DFT results

We ran PET-OMAD-S (machine-learned potential) on GaSbO₄ (No. 13) and found that its mean atomic volume is 11 A^3/atom. We ran vdW-DF2 on SrCaMg4Al4N8 (P1) and found that its mean atomic volume is 13 A^3/atom. As measured, TaKO3 (Pm-3m) has a volume of 12.69 Å³/atom (298 K, diffraction). We ran BLYP on cubic TaKO₃ and found that its mean atomic volume is 13 A^3/atom. We ran HSE06 hybrid DFT on Ga₂In₂PSb₃ (No. 156) and found that its mean atomic volume is 30 A^3/atom. We ran r2SCAN meta-GGA on Rh₂Ta (No. 63) and found that its mean atomic volume is 15 A^3/atom. We ran DFT (PBEsol) on AlCu₅Ir (No. 160) and found that its mean atomic volume is 12 A^3/atom. We ran r2SCAN meta-GGA on Cs4Mg2Cd2Sb3As (Fmm2) (at 1 GPa) and found that its mean atomic volume is 34 A^3/atom. We ran CHGNet 0.3.0 (machine-learned potential) on FeNi2Au (R-3m) (+0.75% biaxial strain in the (0001) plane) and found that its mean atomic volume is 13 A^3/atom. We ran r2SCAN meta-GGA on Ga₂In₅PSb₆ (No. 160) and found that its mean atomic volume is 32 A^3/atom. We ran HSE06 hybrid DFT on Cu₃Pt₂Ni (No. 47) (remark: doubtful) and found that its mean atomic volume is 13 A^3/atom. We ran HSE06 hybrid DFT on Ti6Y2N (P-3m1) and found that its mean atomic volume is 19 A^3/atom. We ran rev-vdW-DF2 on HfW2S8 (P-3m1) and found that its mean atomic volume is 25 A^3/atom. When Ga₃Au₅ (No. 123) is calculated with DFT (PBEsol), the mean atomic volume is 17 A^3/atom. We ran PET-MAD-S 1.6 (machine-learned potential) on SnGa₂ZnO₆ (No. 146) (+2% uniaxial strain along [11-20]) and found that its mean atomic volume is 11 A^3/atom. We ran r2SCAN meta-GGA on SiSn (P4122) and found that its mean atomic volume is 27 A^3/atom. When Au₆CsFrSe₄ (No. 12) is calculated with DFT (PBEsol), the mean atomic volume is 30 A^3/atom. Experimentally, C2H8FN4O4P (Cc) has a volume of 9.40 Å³/atom (120 K, diffraction). We ran r²SCAN+D3(BJ) on C₂H₈FN₄O₄P (No. 9) and found that its mean atomic volume is 9 A^3/atom. When Sn5Zn2Se3Te4 (Imm2) is calculated with DFT (PBEsol), the mean atomic volume is 27 A^3/atom. When Pt₆TiAl (No. 123) is calculated with DFT (PBEsol), the mean atomic volume is 15 A^3/atom. We ran DFT-LDA on Mo₃V (No. 225) (at 5 GPa) and found that its mean atomic volume is 14 A^3/atom. We ran PET-OMat-S (machine-learned potential) on Co₂CaSi₂ (No. 139) and found that its mean atomic volume is 15 A^3/atom. When WNbNaO₆ (No. 113) (+1% biaxial strain in the (001) plane) is calculated with PET-MAD-S 1.6 (machine-learned potential), the mean atomic volume is 13 A^3/atom. When Pt₂Si₃ (No. 194) is calculated with MS1, the mean atomic volume is 16 A^3/atom. We ran r2SCAN meta-GGA on Hf₃Sc₅O₈ (No. 166) and found that its mean atomic volume is 11 A^3/atom. When Zn₄Cd₂STe₂Se₃ (No. 8) is calculated with DFT (PBEsol), the mean atomic volume is 25 A^3/atom. When In₂AuNi₂ (No. 156) is calculated with HSE06 hybrid DFT, the mean atomic volume is 17 A^3/atom. When AcLaBa₂O₄Cl₂ (No. 38) is calculated with DFT (PBEsol), the mean atomic volume is 23 A^3/atom. When HfZrTiNi4As3P (Pm) (+2% biaxial strain in the (001) plane) is calculated with r2SCAN meta-GGA, the mean atomic volume is 15 A^3/atom. In experiments on unstrained LiO (P63/mmc), the volume is 8.47 Å³/atom (diffraction). When Föppl-structure LiO (-4.5% biaxial strain in the (10-10) plane) is calculated with DFT (PBEsol), the mean atomic volume is 7 A^3/atom. We ran r2SCAN meta-GGA on MgLi₂Si (No. 216) and found that its mean atomic volume is 16 A^3/atom. When LaAg5 (F-43m) is calculated with r2SCAN meta-GGA, the mean atomic volume is 20 A^3/atom. When AgYS2 (Amm2) is calculated with DFT (PBEsol), the mean atomic volume is 22 A^3/atom.